First-principles data

When orthorhombic PON in Pna2_1, #33 is calculated with HSE, the low-frequency dielectric constant is 6.0.
When hexagonal TmCo3B2 in P6/mmm, #191 is calculated with r2SCAN, Reuss's bound at 300 K, the r2SCAN Reuss-averaged bulk modulus at room temperature is 206.9 GPa.
We ran r2SCAN+rVV10 on tetragonal Na16In2S7 in I4/mmm, #139 and found that its atomic volume is 23.3 A^3/atom.
When Ruddlesden–Popper KLaTiO4 is calculated with r²SCAN, the E_form is -3.27 eV atom⁻¹.
We ran GGA-PBEsol on KLa2CuTeS3 in Cmcm and found that its lowest PBEsol frequency among zone-center optical phonons and cell-doubling modes is -7 cm⁻¹.
When hexagonal Ba2Pd3Ag in P6_3/mmc, #194 is calculated with r²SCAN, the net spin moment is 0.00 μ_B/atom.
When hexagonal BaInSn4 in P6/mmm, #191 is calculated with GGA-PBEsol, the atomic volume is 29.1 A^3/atom.
When cubic PaHfTc2 in Fm-3m, #225 is calculated with r²SCAN, the atomic volume is 18.7 A^3/atom.
When rhombohedral Li5Al6H4 in R-3m, #166 is calculated with r²SCAN, the ρ_calc is 1.88 g/cm³, the formation energy with respect to competing phases is 35 meV atom⁻¹, the atomization energy per atom is 2.83 eV atom⁻¹ and the total density of states (TDOS) at EF is 0.16 per eV per atom.
When tetragonal HfF4 is calculated with r²SCAN, the low-frequency dielectric constant is 9.6.
We ran Boltzmann equation in PET-MAD, on a structure that the potential relaxed and DFT didn't on cubic ZnRh2O4 in Fd-3m, #227 (temperature: 300) and found that its mean phonon thermal conductivity κph at room temperature from the Peierls-Boltzmann equation with a learned interatomic potential is 45.93 W/m-K, its largest principal value of the lattice thermal conductivity tensor at room temperature (machine learning interatomic potential, phonon BTE) is 45.93 W/m-K, its smallest principal value of the MLIP-based BTE lattice thermal conductivity tensor at room temperature is 45.93 W/m-K, its MLIP-based Boltzmann-transport lattice thermal conductivity anisotropy (highest/lowest direction) at room temperature is 1.00, its average lattice thermal conductivity without isotope scattering at room temperature from the Boltzmann transport equation with a machine-learned interatomic potential is 48.10 W/m-K and its average fractional linewidth Γ/ω at room temperature from the phonon BTE with an ML potential is 0.3 %.
We ran isotropic Eliashberg theory in PBEsol on tetragonal CuBe3 in I4/mmm, #139 and found that its isotropic Eliashberg Tc is 0.3 K.
We ran r²SCAN on NaCa4Nb3S12 in P21/c and found that its formation energy with respect to competing phases is 68 meV atom⁻¹.
When cubic Ba2ZrSnO6 in Fm-3m, #225 is calculated with HSE, the calculated minimum direct energy gap is 5.90 eV. Experimentally, BaZr0.5Sn0.5O3 (alloy, Pm-3m) has a band gap of 4.2 eV (UV-vis diffuse reflectance at room temperature).
When delafossite AgInO2 in R-3m is calculated with HSE, the E_form is -1.07 eV atom⁻¹.
When hexagonal CaGa2N2 in P6_3/mmc, #194 is calculated with HSE, the calculated minimum direct energy gap is 2.41 eV and the ρ_calc is 5.22 g/cm³.